Computed values

Task: estimate the DFT-r2SCAN result for Hf<sub>2</sub>VNi<sub>2</sub>Pd<sub>2</sub>As<sub>4</sub> (Pm, monoclinic).
Answer: maximum spin moment within an atomic sphere 1.69 Bohr magnetons

Q: What does DFT-r2SCAN give for Nb<sub>2</sub>Mn<sub>3</sub>Pd (Ama2, orthorhombic)?
A: The maximum spin moment within an atomic sphere is 3.27 Bohr magnetons and the total energy of the lowest non-AM ordering minus that of the lowest AM ordering is -47 meV per magnetic atom.

Task: estimate the DFT-r2SCAN result for CaY<sub>3</sub> (P4/mmm, tetragonal).
Answer: maximum spin moment within an atomic sphere 0.13 Bohr magnetons

Task: estimate the DFT-r2SCAN result for CsRb2CrH6 (Fm-3m).
Answer: maximum spin moment within an atomic sphere 2.13 Bohr magnetons

Task: estimate the r2SCAN+rVV10 result for Bi<sub>2</sub>MnS<sub>4</sub> (Fd-3m, cubic).
Answer: maximum spin moment within an atomic sphere 4.18 Bohr magnetons

Task: estimate the DFT-r2SCAN result for Ti<sub>3</sub>Pd<sub>2</sub>Al<sub>3</sub> (Pmmm, orthorhombic).
Answer: maximum spin moment within an atomic sphere 0.86 Bohr magnetons

Q: What does r2SCAN+U give for CrTaNbO<sub>6</sub> (P4<sub>2</sub>nm, tetragonal)?
A: The maximum spin moment within an atomic sphere is 2.52 Bohr magnetons and the total energy of the lowest non-AM ordering minus that of the lowest AM ordering is -0.2 meV per magnetic atom.

Task: estimate the DFT-r2SCAN result for NpPS<sub>4</sub> (I4<sub>1</sub>/acd, tetragonal).
Answer: maximum spin moment within an atomic sphere 3.76 Bohr magnetons, splitting between spin-up and spin-down bands averaged over the top 1 eV of filled states 0.003 eV and average spin splitting in the lowest 1 eV of unoccupied states 0.013 eV

Experimentally, Na2IrO3 (C2/m) has an ordered moment of 0.22 μB (single crystal, for Ir, single-crystal neutron diffraction).
Task: estimate the DFT-r2SCAN result for sodium iridate (Na<sub>2</sub>IrO<sub>3</sub>) (C2/m, monoclinic).
Answer: maximum spin moment within an atomic sphere 0.45 Bohr magnetons

Task: estimate the r2SCAN+U+rVV10 result for Fr<sub>2</sub>LiCrCl<sub>6</sub> (P-3m1, trigonal).
Answer: maximum spin moment within an atomic sphere 2.74 Bohr magnetons

Q: What does DFT-r2SCAN give for La<sub>5</sub>Ir<sub>2</sub>O<sub>12</sub> (C2/m, monoclinic)?
A: The maximum spin moment within an atomic sphere is 0.60 Bohr magnetons.

Task: estimate the r2SCAN+rVV10 result for RbBiMnTe<sub>3</sub> (P2<sub>1</sub>/m, monoclinic).
Answer: maximum spin moment within an atomic sphere 4.29 Bohr magnetons

Q: What does DFT-r2SCAN give for Ti<sub>3</sub>Fe<sub>5</sub>P<sub>4</sub> (Pm, monoclinic)?
A: The maximum spin moment within an atomic sphere is 2.75 Bohr magnetons.

Q: What does DFT-r2SCAN give for Ta<sub>6</sub>Co<sub>16</sub>Si<sub>7</sub> G phase?
A: The maximum spin moment within an atomic sphere is 1.11 Bohr magnetons and the total energy of the lowest non-AM ordering minus that of the lowest AM ordering is -14 meV per magnetic atom.

Q: What does DFT-r2SCAN give for SrFeNiAs<sub>2</sub> (I-4m2, tetragonal)?
A: The maximum spin moment within an atomic sphere is 2.67 Bohr magnetons.

Q: What does DFT-r2SCAN give for YCr<sub>6</sub>P<sub>4</sub> (P-6m2, hexagonal)?
A: The maximum spin moment within an atomic sphere is 2.87 Bohr magnetons.

Q: What does DFT-r2SCAN give for Ti<sub>6</sub>PtZn (Pm-3, cubic)?
A: The maximum spin moment within an atomic sphere is 0.36 Bohr magnetons.

Q: What does DFT-r2SCAN give for FeRh<sub>3</sub> (P6<sub>3</sub>/mmc, hexagonal)?
A: The maximum spin moment within an atomic sphere is 3.36 Bohr magnetons.

Q: What does DFT-r2SCAN give for UTeS (Pnma, orthorhombic)?
A: The maximum spin moment within an atomic sphere is 1.99 Bohr magnetons and the total energy of the lowest non-AM ordering minus that of the lowest AM ordering is -8.0 meV per magnetic atom.

Task: estimate the DFT-r2SCAN result for CrRh<sub>5</sub>Zn<sub>4</sub> (P4/mmm, tetragonal).
Answer: maximum spin moment within an atomic sphere 2.63 Bohr magnetons

Task: estimate the r2SCAN+U result for Mn2GeO4 (Pbam).
Answer: maximum spin moment within an atomic sphere 4.19 Bohr magnetons and total energy of the lowest non-AM ordering minus that of the lowest AM ordering -25 meV per magnetic atom

Q: What does DFT-r2SCAN give for Mn3Pt4Ga (I4/mmm)?
A: The maximum spin moment within an atomic sphere is 4.07 Bohr magnetons.

Experiment gives Mn(SCN)2 (C2/m) an ordered moment of 4.02 μB (for Mn, 1.5 K, neutron powder diffraction).
Task: estimate the r2SCAN+rVV10 result for manganous thiocyanate (Mn(SCN)<sub>2</sub>) (C2/m, monoclinic).
Answer: maximum spin moment within an atomic sphere 3.93 Bohr magnetons

Task: estimate the DFT-r2SCAN result for Li<sub>4</sub>MnTi<sub>3</sub>S<sub>8</sub> (R-3m, rhombohedral).
Answer: maximum spin moment within an atomic sphere 4.22 Bohr magnetons